{"formula": "3R-tungsten disulfide", "sg": "R3m, No. 160", "case": "2D slab, 4L", "xc": "DFT (LDA)", "remark": "doubtful", "ionization potential (IP) [eV]": 5.1, "measured": "WS2 (R3m): ionisation energy 5.74 eV (film, 1 layer)"}
{"formula": "ZnO (zinc oxide)", "sg": "F-43m, No. 216", "xc": "PBE+D4", "remark": "doubtful: it includes the strain energy of another functional's geometry", "E_form [eV per atom]": -1.5, "measured": "ZnO (wurtzite, P63mc): formation enthalpy -350.5 kJ/mol (298.15 K)"}
{"formula": "YNbO4", "sg": "P2/c", "case": "Ti substituting for Nb, 1 in 4", "xc": "DFT-PBEsol", "substitutional energy [eV]": 1.8}
{"formula": "Au5Ag", "case": "(110) film, about 8 Å thick ({210} on the underlying cubic axes)", "xc": "DFT (LDA)", "work function [eV]": 5.1}
{"formula": "ZrTaNb2N4", "sg": "P3m1, No. 156", "case": "Ti at the Ta position (TiTa), site fraction 1/4", "xc": "DFT-r2SCAN", "electronic density of states near the Fermi level (within about 0.4 eV) [states/eV per atom]": 0.258}
{"formula": "TaIrTe4 (tantalum iridium telluride)", "case": "Nb at the Ta position (NbTa) in a sheet, with 25% niobium", "xc": "LAK", "ionization potential (IP) [eV]": 4.4}
{"formula": "Cd2Zn2SeTe3", "sg": "R3m", "case": "(11-20) surface, 11.1 Å film", "xc": "r²SCAN+D3(BJ)", "ionization potential (IP) [eV]": 5.6}
{"formula": "wurtzite copper hydride", "case": "neutral O interstitial defect (O_i), copper-rich, 48 atoms/cell", "xc": "PBE+D3(BJ)", "remark": "doubtful: it includes the strain energy of another functional's geometry", "ΔEf [eV]": -0.8}
{"formula": "NbP (niobium phosphide)", "sg": "I41md, No. 109", "case": "neutral Li interstitial defect (Li_i), phosphorus-rich, 36 atoms/cell", "xc": "DFT (LDA)", "remark": "doubtful: it includes the strain energy of another functional's geometry", "ΔEf [eV]": 0.8}
{"formula": "ordered InP0.5Sb0.5", "sg": "R3m, No. 160", "case": "Cd at the In position (CdIn) (next to 1 P and 3 Sb), with 25% cadmium", "xc": "DFT-r2SCAN", "electronic density of states near the Fermi level (within about 0.4 eV) [states/eV per atom]": 0.215}
{"formula": "BiSbSe2Te", "sg": "R3m, No. 160", "case": "2D slab, 2L", "xc": "HSE06@PBE", "calculated energy band gap [eV]": 0.7, "measured": "bulk BiSbSe2Te (phase not stated): band gap 0.3 eV (single crystal, approximate, bulk gap of topological insulator)"}
{"formula": "3C-aluminum nitride(110) surface", "case": "9.3 Å slab", "xc": "DFT-r2SCAN", "E_vac − E_CBM [eV]": 2.7, "measured": "AlN (wurtzite, P63mc): electron affinity 1.9 eV (298 K)"}
{"formula": "RuCuAl4", "sg": "R-3m, No. 166", "case": "neutral Ru vacancy (VRu), supercell size: 24 atoms, reference: pure elements", "xc": "rev-vdW-DF2", "remark": "doubtful: it includes the strain energy of another functional's geometry", "ΔEf [eV]": 1.6}
{"formula": "NaCl-type silver chloride(110) surface", "case": "9.6 Å slab", "xc": "PBE+D3", "E_vac − E_CBM [eV]": 4.5, "measured": "AgCl (Fm-3m): electron affinity 3 eV"}
{"formula": "TiSTe", "case": "neutral Ti vacancy in a sheet, under +3% of biaxial strain in its plane, 36-atom cell", "xc": "AM05", "remark": "doubtful", "electronic density of states near the Fermi level (within about 0.4 eV) [states/eV per atom]": 0.300}
{"formula": "WTeS", "sg": "Cm", "xc": "DFT (LDA)", "reciprocal of the direction-averaged inverse hole effective mass [m0]": 0.916}
{"formula": "Pt3S2Se4", "sg": "C2/m, No. 12", "case": "neutral S vacancy (VS), supercell size: 27 atoms, reference: pure elements", "xc": "PET-OMAD-S (machine-learned potential)", "ΔEf [eV]": 1.9}
{"formula": "LiBiO3 (lithium bismuthate)", "sg": "R-3c, No. 167", "xc": "DFT-r2SCAN", "average volume per atom [Å³/atom]": 12}
{"formula": "ordered MoSe0.5Te1.5", "sg": "P3m1, No. 156", "case": "neutral Te self-interstitial (Te_i), cell size N_atoms = 24", "xc": "rev-vdW-DF2", "remark": "doubtful: the cells may differ in a second way, such as a distortion that only some of them made, so their differences needn't come from the stated change", "maximum host-atom displacement [Å]": 2.947}
{"formula": "Sc6In2CN", "sg": "Fm-3m", "case": "Ga substituting for In, 1 in 8", "xc": "DFT-r2SCAN", "substitutional energy [eV]": 0.0}
{"formula": "AuGe2(311) surface", "sg": "Fm-3m, No. 225", "case": "5.6 Å slab", "xc": "DFT-PBEsol", "mean nearest-neighbor separation [Å]": 2.572, "geometric slab thickness excluding atomic radii [Å]": 4.498, "shortest interatomic distance d_min [Å]": 2.534}
{"formula": "epsilon-cobalt monosilicide(001) surface", "case": "11.0 Å slab", "xc": "MS2", "work function [eV]": 4.6, "measured": "CoSi (P213): work function 4.87 eV (polycrystal)"}
{"formula": "monoclinic hafnium oxide", "xc": "HSE06@PBE", "calculated energy band gap [eV]": 5.9, "measured": "band gap 5.8 eV (monoclinic)"}
{"formula": "KNa3Te2", "sg": "P-4m2", "xc": "DFT (LDA)", "mixing enthalpy with respect to Fm-3m K2Te and Fm-3m Na2Te [meV atom⁻¹]": 26.96}